Simulation summary

## Cu2SnP2Cl2 in Fmm2
PBE+D3(BJ) results
density of states within about 0.2 eV of the Fermi level: 0.332 states/eV per atom

## WSTe in R3m, R3m chemical order, 55% hetero-pairs
PBE+D3(BJ) results
energy of formation: -0.47 eV per atom

## Bi2O2Se in I4/mmm, same cell size and shape as Y2O2Se
r2SCAN results
calculated smallest direct gap: 1.937 eV

## In2GaPAs2 in Imm2
PBEsol results
lowest optical phonon at the zone centre (negative if imaginary): 53.66 cm⁻¹

## NbTiN2 in P4/mmm, +1% isotropic strain within the (100) plane
WC results
density of states within about 0.2 eV of the Fermi level: 0.449 states/eV per atom
mean Fermi velocity: 7.972 10⁵ m/s

## Ga2PBi in R3m, -1% strain applied along the [0001] axis
SevenNet-l3i5 (machine-learned potential) results
volume: 26.1 Å³ per atom

## WSSe, two-dimensional crystal
PBEsol results
mean distance to the nearest neighbour: 2.437 Å
height between the outermost atoms: 3.380 Å
lattice constant a: 3.208 Å
lattice constant b: 5.548 Å
mean distance from the W site to its 6 nearest neighbours: 2.461 Å

## spinel CuCrTiS4 in Imma, +1% isotropic strain within the (100) plane
PBEsol results
volume: 17.0 Å³ per atom

## ScAlN2 in P4/mmm, under biaxial strain of +2.4% in the (100) plane, other dimensions fixed
PBEsol results
remark: doubtful
mean electronic relative permittivity: 10.24

## TaZr3Si3Ge in Pm
PET-MAD-S 1.6 (machine-learned potential) results
lowest optical phonon at the zone centre (negative if imaginary): 110.1 cm⁻¹

## Si2SnGe in P-4m2
LAK results
energy of formation: 0.15 eV per atom

## Hf2ZrSiO8 in Pmm2, same cell size and shape as Hf2ZrTiO8
PBE results
mean electron mass: 0.37 electron masses

## Ta2W3CN4 in P-6m2
r2SCAN results
lattice constant a: 2.919 Å
lattice constant c: 14.38 Å
density: 15.35 g/cm³
mean distance to the nearest neighbour: 2.187 Å
shortest distance from Ta to its first shell of neighbours: 2.213 Å
longest distance from Ta to its first shell of neighbours: 2.305 Å

## ScCu2InO4 in P2/m, under biaxial strain of +1% in the (001) plane, other dimensions fixed
revPBE results
energy relative to the unstrained cell: 1.995 meV/atom
mean in-plane stress, positive in tension: 2.180 GPa

## ZrSSe, sheet
PBE results
electron affinity: 5.14 eV

## CuAu-ordered Ga2PAs, -1% isotropic strain within the (001) plane
GW (G0W0 from LDA) results
calculated band gap: 1.59 eV
expt.: unstrained Ga2PAs (alloy, F-43m): band gap 2.0 eV (300 K)

## HfZrNb2O8 in P-4m2, -1% isotropic strain within the (001) plane
PBE results
volume: 10.9 Å³ per atom

## Fe3Co3Si2 in R3m, -4.5% biaxial strain in the (0001) plane
WC results
largest spin moment on one atom: 2.582 μB

## Sc3In2GaN6 in C2/m
PBE results
hole mass (harmonic mean over directions): 0.590 m_e

## GaP in R-3m
PBEsol results
energy relative to the zinc blende structure: 128.4 meV/atom

## GaB3P4 in P-43m
GW (G0W0 from PBE) results
calculated smallest direct gap: 1.054 eV

## CoCuAl2 in P4mm
MACE-MPA-0 (machine-learned potential) results
remark: without LO-TO splitting
top optical phonon: 319 cm⁻¹

## AgInCuSn in Pm
PBE results
volume: 21.1 Å³ per atom

## Ga2O3 in Ia-3, at 5 GPa
PBE results
volume: 10.2 Å³ per atom
expt.: Ga2O3 (C2/m) at ambient pressure: volume 10.44 Å³/atom (273 K, diffraction)